crystal, space group, system, method, remark, result, lab value
carbon (C), R-3m, "freestanding sheet, 1L nanosheet", rev-vdW-DF2, -, ⟨dNN⟩ 1.423 Å; z_max − z_min of the atomic positions 0.000 Å; lattice constant a 2.465 Å, -
rock-salt magnesia(001) slab, -, 12.7 Å slab, DFT-HSE06, -, calculated energy gap 4.95 eV, bulk MgO (Fm-3m): band gap = 7.8 eV (direct)
ordered SnS1.25Se0.75, R3m, "neutral S_Se, supercell size: 24 atoms", DFT (LDA), -, average outward movement of the atoms coordinating the defect site -0.010 Å; maximum displacement of a host atom from its unrelaxed position 0.029 Å, -
WMoCuAl5, P4/mmm, "neutral Mo_Al (next to 8 Al and 4 W), supercell size: 32 atoms", DFT-PBE, -, average outward movement of the atoms coordinating the defect site 0.000 Å; maximum displacement of a host atom from its unrelaxed position 0.035 Å, -
ordered CoGe0.4Si0.6, P4/mmm, -, MACE-MPA-0 (machine-learned potential), -, c44 19.47 GPa, -
Ti3GeO8, Cm, "neutral V_O (site 4 of 8), supercell size: 36 atoms", DFT-r2SCAN, -, average outward movement of the atoms coordinating the defect site 0.061 Å; maximum displacement of a host atom from its unrelaxed position 0.499 Å, -
CoPdSi2(001) slab, P21, 9.2 Å slab, DFT (LDA), doubtful: it includes the strain energy of another functional's geometry, γ_surf 1.80 J/m2, -
NiSBr, Pmmn, "sheet, 1 layer", optB88-vdW, -, cleaving energy 0.43 J/m2, -
bct indium metal, -, -, DFT-PBE, -, D(E) averaged from about 0.4 eV below to about 0.4 eV above EF 0.465 states/eV per atom, -
Hf3ZrS5Se3, Pm, "sheet, 1 layer", r²SCAN+D3(BJ), -, ⟨dNN⟩ 2.570 Å; z_max − z_min of the atomic positions 3.248 Å; lattice constant a 3.687 Å; b 12.75 Å, -
In2AlAs3, P3m1, "Ge_Al, substitution level 1/4", DFT-PBE, -, lattice constant a 4.294 Å; length of lattice vector c 10.44 Å; mean distance between the dopant and its 4 nearest neighbours 2.610 Å; atomic volume change ΔΩ/Ω0 1.186 %, -
ordered Bi2Te0.5S2.5, -, freestanding sheet, PET-MAD-S 1.6+D3(BJ) (machine-learned potential), -, enthalpy of mixing from the two-dimensional end members Bi2Te3 and Bi2S3 of the same structure type 53.48 meV atom⁻¹, -
Sb2Se2Te, R3m, "freestanding sheet, 2-layer stack", PBE+D3(BJ), -, ⟨dNN⟩ 2.908 Å; z_max − z_min of the atomic positions 16.57 Å; average layer-to-layer distance 9.608 Å, -
Si4Sn3Ge, Pm-3m, -, DFT-PBEsol, doubtful: the cell and its end members may not have kept one structure, alloy formation enthalpy from the Fm-3m parent compounds SiSn and SiGe 35.49 meV atom⁻¹, -
Cs2SnBrI5, I4mm, "neutral V_I (site 2 of 2), supercell size: 36 atoms", DFT (LDA), doubtful, net spin magnetization integrated over the cell 0.179 Bohr magnetons; largest atomic spin magnetic moment 0.032 Bohr magnetons, -
Mo4GaS8, F-43m, -, DFT-PBEsol, -, calculated energy gap 0.00 eV, -
BaTi2As2O, P4/mmm, -, LAK, -, D(E) averaged from about 0.4 eV below to about 0.4 eV above EF 0.529 states/eV per atom, -
Ba2SrSn3O9, P-3m1, -, HSE06@PBE, -, calculated energy gap 2.35 eV, -
Zr3TiN2, Amm2, "(010) surface, 7.7 Å film", DFT (LDA), doubtful: it includes the strain energy of another functional's geometry, γ_surf 2.50 J/m2, -
zinc-blende indium(III) phosphide(110) slab, -, 12.6 Å slab, Vashishta (force field), -, γ_surf 0.60 J/m2, "surface energy = 0.86 J/m² (single crystal, (110) face, indentation bend fracture)"
ZrPtS2Se2, Pm, "freestanding sheet, 1L nanosheet", r²SCAN+D3(BJ), -, average electron effective mass 0.40 m_e, -
ordered Hf0.25Zr0.75PtGe, P-43m, -, DFT-PBE, -, average electron effective mass 1.07 m_e, -
gallium(II) selenide (GaSe), -, freestanding sheet, DFT (LDA), -, electron affinity χ 4.42 eV, -
MgZn5O6, P31m, "(10-10) surface, 9.7 Å film", PBEsol+D3, -, calculated energy gap 1.74 eV, -
zinc-blende Si0.5Ge0.5(110) slab, F-43m, H-terminated 3.9 Å slab, DFT-PBEsol, -, film thickness t between the outermost non-hydrogen atom centers 1.922 Å; shortest distance between non-H atoms 2.385 Å, -
CaF2-type platinum dialuminide(111) slab, -, 3.4 Å slab, DFT-PBEsol, -, calculated energy gap 0.00 eV, "bulk PtAl2 (Fm-3m): band gap = 0 eV (a metal, no gap)"
alpha-alane (aluminium hydride), -, -, PBE0@PBE, -, calculated energy gap 3.95 eV, "optical gap = 3.72 eV (powder, UV-vis diffuse reflectance absorption edge)"
YRu2Si2, I4/mmm, "Sb substituting for Si, 1 in 10", AM05, doubtful: it includes the strain energy of another functional's geometry, substitutional energy 1.33 eV, -
TaWMo2(010) slab, Cmm2, 4.6 Å slab, MACE-MPA-0 (machine-learned potential), -, γ_surf 2.72 J/m2, -
Na2CoSnO4, C2/m, "Sb_Co, substitution level 1/4", DFT-PBE, doubtful, substitutional energy 0.81 eV, -
zinc-blende aluminium antimonide(110) slab, -, 13.1 Å slab, DFT-PBEsol, -, ⟨dNN⟩ 2.655 Å; film thickness (nucleus to nucleus) 11.43 Å; shortest nearest-neighbor distance 2.639 Å, -
Co2Ni3Cu2, R3m, -, EAM (force field), -, V/N 11.2 A^3/atom, -